{"compound": "eulytite (Bi4O12Si3)", "method": "vdW-DF2", "calculated band gap [eV]": 3.7, "experiment": "optical gap 4.35 eV (single crystal, transmission cut-off wavelength)"}
{"compound": "Cd2SnO4", "space_group": "Pbam", "method": "AM05", "calculated band gap [eV]": 0.6}